First-principles data

ScIn2Al2N5 in R3m, R3m order with 10% unlike pairs by PET-OMat-S (machine-learned potential) -> cell volume per atom 13.6 A^3/atom
Fe2Co4Si3Ge in Pmm2, No. 25, ε_[001] = -1%, uniaxial by PET-OMat-S (machine-learned potential) -> cell volume per atom 12.0 A^3/atom
AgScInAl in Pmmm, +0.75% uniaxial strain along [010] by r²SCAN -> cell volume per atom 19.4 A^3/atom
2H-BaNiO3 in P63/mmc, -1% biaxial strain in the (11-20) plane by HSE -> cell volume per atom 13.0 A^3/atom [lab value: unstrained BaNiO3 (P63/mmc): volume = 13.20 Å³/atom (diffraction)]
WIrNi2 in I4/mmm, No. 139 by PET-OMat-S (machine-learned potential) -> cell volume per atom 13.0 A^3/atom
PbHg3Te4 in Amm2, No. 38, Imm2 ordering by r²SCAN -> cell volume per atom 38.6 A^3/atom
InAl2B2As5 in R3m, No. 160 by GGA-PBEsol -> cell volume per atom 20.1 A^3/atom
RbInBiH in P3m1, No. 156 by optB88-vdW -> cell volume per atom 31.4 A^3/atom
BaSrTe2O8 in P-3m1, No. 164 by GGA-PBEsol -> cell volume per atom 20.3 A^3/atom
Mg6TiO8 in Fm-3m, No. 225, ε_[001] = +1%, uniaxial by HSE -> cell volume per atom 10.0 A^3/atom
SrTeSe2 in P4mm, No. 99 by GGA-PBEsol -> cell volume per atom 28.3 A^3/atom
Ti2Sn in P63/mmc, No. 194, ε_biax = +1.2% in the (10-10) plane by r2SCAN+SOC -> cell volume per atom 18.4 A^3/atom [lab value: unstrained Ti2Sn (P63/mmc): volume = 17.81 Å³/atom (diffraction)]
NiCr2SnO6 in R3, No. 146, ε_biax = +0.75% in the (11-20) plane by GGA-PBEsol -> cell volume per atom 10.3 A^3/atom
TiZrSnS6 in R-3, No. 148, ordered, space group R-3, 100% unlike pairs by rev-vdW-DF2 -> cell volume per atom 21.7 A^3/atom
cubic CaMn7O12 by GGA-PBEsol (remark: not the ground state) -> cell volume per atom 9.8 A^3/atom [lab value: CaMn7O12 (R-3): volume = 10.01 Å³/atom (250 K, diffraction)]
TiHfCN in R3m, No. 160 by MS-PBEl -> cell volume per atom 11.0 A^3/atom
Al2Cu in I4/mmm, No. 139 by r2SCAN-L -> cell volume per atom 14.2 A^3/atom [lab value: Al2Cu (I4/mcm): volume = 14.96 Å³/atom (diffraction)]
cubic perovskite LaAlO3 by MACE-MPA-0 (machine-learned potential) -> cell volume per atom 11.1 A^3/atom [lab value: volume = 11.11 Å³/atom (diffraction)]
SrSn3Ti4O12 in Amm2, No. 38 by GGA-PBEsol -> cell volume per atom 13.0 A^3/atom
Hf4N3 in C2/m, No. 12 by BEEF-vdW -> cell volume per atom 13.3 A^3/atom
TaMoRh8 in Cmmm, No. 65, ε_biax = -2% in the (001) plane by HSE -> cell volume per atom 13.8 A^3/atom
Cs2PbBr4 in C2/m by HSE -> cell volume per atom 41.5 A^3/atom
CaPt2GaPb in P4/nmm, No. 129 by GGA-PBEsol -> cell volume per atom 20.7 A^3/atom
Y5Lu3Sb8 in R-3m, No. 166 by MACE-MPA-0 (machine-learned potential) -> cell volume per atom 29.4 A^3/atom
Nb2Cr2CN2 in Imm2 by GGA-PBEsol (remark: doubtful) -> cell volume per atom 10.6 A^3/atom
YNi2Ge in P63/mmc, No. 194 by r²SCAN -> cell volume per atom 16.2 A^3/atom
LaZrPt2Ge2 in P-3m1, No. 164 by vdW-DF2 -> cell volume per atom 22.2 A^3/atom
LiNbCoAl in F-43m, -2.4% uniaxial strain along [110] by r²SCAN -> cell volume per atom 12.8 A^3/atom
AlB2N2P in P3m1, No. 156 by r²SCAN -> cell volume per atom 9.4 A^3/atom
V3Mn4Ga in R-3m by MACE-MPA-0 (machine-learned potential) -> cell volume per atom 12.2 A^3/atom
stannite Cu2MnSnS4, ε_[001] = +1%, uniaxial by MACE-MPA-0 (machine-learned potential) -> cell volume per atom 20.6 A^3/atom
FeCo7 in Pmmm, No. 47 by PET-OMat-S (machine-learned potential) -> cell volume per atom 11.0 A^3/atom